Calculated properties

formula & space group & system & method & mean atomic volume [Å3/atom] & lab value \\
\hline
Ba2LaCu3O7 & Pmmm & +2% uniaxial strain along [001] & DFT (PBEsol) & 14 & - \\
Fe-Co-Pd-Au compound Fe3CoPdAu & #38 & - & DFT (PBE) & 13 & - \\
Pb6SSe2Te3 & #12 & - & PET-OMAD-S (machine-learned potential) & 30 & - \\
magnesium cadmium oxide (Mg3CdO4) & #221 & biaxially strained by -1% in the (001) plane & BLYP & 11 & - \\
CdZnSiTe4 & #39 & - & PET-OMat-S (machine-learned potential) & 34 & - \\
zirconium diselenide & #137 & - & MACE-MPA-0 (machine-learned potential) & 24 & - \\
copper dialuminide & #139 & - & r2SCAN meta-GGA & 14 & CuAl2 (I4/mcm): volume 14.96 Å³/atom (diffraction) \\
indium aluminum nitride (InAlN2) & #187 & - & DFT-LDA & 12 & - \\